Compound; Space group; Theory; Remark; Cell volume per atom [Å³/atom]; lab value
ZnHg3CdTe5; Imm2, no. 44; PET-OMAD-S+D3(BJ) (machine-learned potential); -; 32; -
Pb3Cu2Ti3; P-62m, no. 189; PET-OMat-S (machine-learned potential); -; 19; -
SnGe2N4; Fd-3m; GGA-PBEsol; -; 11; -
AlNiCoTa; F-43m, no. 216; r²SCAN; -; 13; -
Ga5InTeSe5; Cm, no. 8; rVV10; -; 28; -
Nb9Zr2; C2/m, no. 12; GGA-PBEsol; -; 18; -
Al3NiCo4; R3m, no. 160; r²SCAN; doubtful; 12; -
Sn2Ge5Si; P1; r²SCAN; -; 25; -
RhFe4Cr; F-43m, no. 216; GGA-PBEsol; doubtful; 11; -
InLiTe2; Pnnm, no. 58; GGA-PBEsol; -; 27; -
CoNbTi2Hf3Sb2; Amm2, no. 38; r²SCAN+rVV10; -; 19; -
MnAu4Ag; P4/mmm; MACE-MPA-0 (machine-learned potential); not the ground state; 18; -
HgCd4Se2Te3; R3m, no. 160; PET-OMat-S (machine-learned potential); -; 34; -
Li2Rb2STe; P4mm, no. 99; GGA-PBEsol; -; 27; -
AgNaTeI6; R3, no. 146; PBEsol+D3; -; 34; -
Pb2AlZr5; I4/mcm, no. 140; EAM (force field); doubtful: it relaxed to a cell whose proportions differ from the given one's by over 8%; 26; -
NiAs-type NiSe; -; r²SCAN; -; 15; volume 15.55 Å³/atom (diffraction)
Cu2Ru10WMo3; Imm2, no. 44; PET-OMAD-S (machine-learned potential); -; 14; -
ZrTiSnS6; P1; r²SCAN+D3(BJ); -; 22; -
TiV5Pt2; P-4m2; HSE; -; 14; -
ZnCdHg2S3Se; Pm; SevenNet-l3i5 (machine-learned potential); -; 26; -
Ag3Au2; C2/m, no. 12; EAM (force field); -; 17; -
CoNi4; C2/m; MACE-MPA-0 (machine-learned potential); -; 11; -
BiGaSr4; C2/c, no. 15; GGA-PBEsol; -; 39; -